{"compound": "WSTe", "space_group": "C2/m", "method": "r2SCAN+rVV10", "atomic volume [Å³ per atom]": 21.9}
{"compound": "Cd₅SeTe₄", "space_group": "R3̄m, #166", "method": "DFT-r2SCAN", "atomic volume [Å³ per atom]": 27.1}
{"compound": "Mg₂PSb₃", "space_group": "Cmc2₁, #36", "method": "DFT-HSE06", "atomic volume [Å³ per atom]": 31.0}
{"compound": "ZrTaTiSi6", "space_group": "P2", "method": "BLYP", "atomic volume [Å³ per atom]": 16.0}
{"compound": "Cl₂PdS₂", "space_group": "C2/m, #12", "method": "rev-vdW-DF2", "atomic volume [Å³ per atom]": 20.7}
{"compound": "BInN₂", "space_group": "P4̄m2, #115", "system": "at 3 GPa", "method": "MS-B86bl", "atomic volume [Å³ per atom]": 10.0}
{"compound": "N₄Nb₂TaV", "space_group": "Pmm2, #25", "method": "TM", "atomic volume [Å³ per atom]": 10.3}
{"compound": "Hf₂MnV₃", "space_group": "R3̄m, #166", "method": "MACE-MPA-0 (machine-learned potential)", "atomic volume [Å³ per atom]": 15.7}
{"compound": "Co₂Si₂TaTi", "space_group": "Amm2, #38", "method": "DFT-r2SCAN", "atomic volume [Å³ per atom]": 13.0}
{"compound": "Ag₃GaIn₂Pd₃Pt₃", "space_group": "Cmm2, #35", "method": "DFT-r2SCAN", "atomic volume [Å³ per atom]": 16.3}
{"compound": "CdMgSe₂", "space_group": "P4̄m2, #115", "system": "+1.5% biaxial strain in the (100) plane", "method": "PET-OMat-S (machine-learned potential)", "atomic volume [Å³ per atom]": 28.9}
{"compound": "Ge₃Pt₂Si₃Sr₂", "space_group": "C2, #5", "method": "DFT-PBEsol", "atomic volume [Å³ per atom]": 19.2}
{"compound": "AsSnSr₄", "space_group": "Cmcm, #63", "method": "PBEsol0", "atomic volume [Å³ per atom]": 34.7}
{"compound": "La₂MgSc", "space_group": "Pmm2, #25", "method": "DFT-r2SCAN", "atomic volume [Å³ per atom]": 29.9}
{"compound": "HfPtSi", "space_group": "F4̄3m, #216", "system": "+1% uniaxial strain along [001]", "method": "DFT (LDA)", "atomic volume [Å³ per atom]": 18.1, "experimental value": "unstrained HfPtSi (Pnma): volume = 15.91 Å³/atom (diffraction)"}
{"compound": "WGe2", "space_group": "I4/mmm", "system": "+0.5% uniaxial strain along [110]", "method": "DFT-PBEsol", "atomic volume [Å³ per atom]": 15.0}
{"compound": "Al3InS6", "space_group": "Cm", "system": "+1% biaxial strain in the (001) plane", "method": "SCAN+rVV10", "atomic volume [Å³ per atom]": 25.4}
{"compound": "CdHgMg₂S₂Se₂", "space_group": "Pmm2, #25", "method": "DFT-PBEsol", "atomic volume [Å³ per atom]": 25.4}
{"compound": "AgNCO", "space_group": "P21/m", "method": "r2SCAN+D3(BJ)", "atomic volume [Å³ per atom]": 14.2, "experimental value": "volume = 14.89 Å³/atom (diffraction)"}
{"compound": "MgN₂Rh₂Sr", "space_group": "P4/mmm, #123", "method": "PET-OMAD-S (machine-learned potential)", "atomic volume [Å³ per atom]": 15.6}
{"compound": "MgPtCuIn", "space_group": "F-43m", "method": "PET-OMAD-S (machine-learned potential)", "atomic volume [Å³ per atom]": 16.0}
{"compound": "Al₂Hf₆Pt", "space_group": "P6̄2m, #189", "system": "-1% biaxial strain in the (11-20) plane", "method": "DFT-PBEsol", "atomic volume [Å³ per atom]": 19.5}
{"compound": "Ag₃Pt", "space_group": "Pm3̄m, #221", "method": "rSCAN", "atomic volume [Å³ per atom]": 16.6}
{"compound": "Ag₂Mn", "space_group": "P4/nmm, #129", "method": "optB88-vdW", "remark": "not the ground state", "atomic volume [Å³ per atom]": 16.3}